First-principles data

formula & space group & case & method & remark & result & experimental value \\
\hline
(0 1 0) CrSi2O7 surface & C2 & nonmagnetic calculation & r2SCAN meta-GGA & may be polar & surface energy per unit area 1.50 J m⁻² & - \\
triclinic NbS3 & - & - & HSE06 hybrid DFT & - & computed bandgap energy 1.12 eV & band gap = 1.0 eV (photoconduction edge) \\
zinc-blende AlAs & F-43m & - & HSE06 hybrid DFT & - & computed bandgap energy 2.09 eV & band gap = 2.15 eV (zinc blende, 300 K, indirect) \\
Cs2TeO4 & Pnma & - & derived from HSE06, and from the study of self-trapping (r2SCAN, with the carrier's self-interaction removed) & - & computed bandgap minus the depth of the self-trapped hole (STH) level 2.58 eV & - \\
Zr3Ir3SiP2 & P-62m & - & r2SCAN meta-GGA & - & atomic volume 15.6 Å³ per atom & - \\
Ti29N31 & P-1 & - & r2SCAN meta-GGA & - & shear modulus μ 194 GPa; modulus of elasticity in tension 474 GPa & - \\
CsSc4As2Te3 & P-6m2 & - & r2SCAN+rVV10 & - & volumetric mass density 5.30 g/cm³; ΔE vs. competing phases 45 meV atom⁻¹; crystal binding energy relative to isolated atoms 4.63 eV per atom; N(E_F) 0.33 per eV per atom & - \\
BiCuCl2F2 & C2/c & - & HSE06 hybrid DFT & - & computed bandgap energy 3.26 eV & - \\
(1 1 1) pyrochlore Pb2Ir2O7 surface & - & - & r2SCAN meta-GGA & may be polar & surface energy per unit area 1.18 J m⁻² & - \\
MgAl4As4Te & P21 & - & HSE06 hybrid DFT & - & computed min. direct gap 2.54 eV & - \\
Na2BaTh2N4 & R-3m & - & r2SCAN+rVV10 & - & E_form -1.16 eV per atom & - \\
BiPaO4 & I41/amd & - & HSE06 hybrid DFT & - & computed min. direct gap 3.70 eV; bandgap calculated with spin–orbit coupling (SOC) 3.33 eV & - \\
(0 0 1) Li5Hf13N16 surface & P2/m & - & r2SCAN meta-GGA & - & work function φ 2.75 eV & - \\
Rb3Li2CuMg2ZnTeS5 & Imm2 & - & r2SCAN+rVV10 & - & E_form -1.30 eV per atom & - \\
SrAgVO4 & P21/c & - & r2SCAN meta-GGA & - & net magnetic moment μ 0.00 μB/atom & - \\
(0 1 0) Cs2Zn3S4 surface & Ibam & - & r2SCAN meta-GGA & - & surface energy per unit area 0.33 J m⁻² & - \\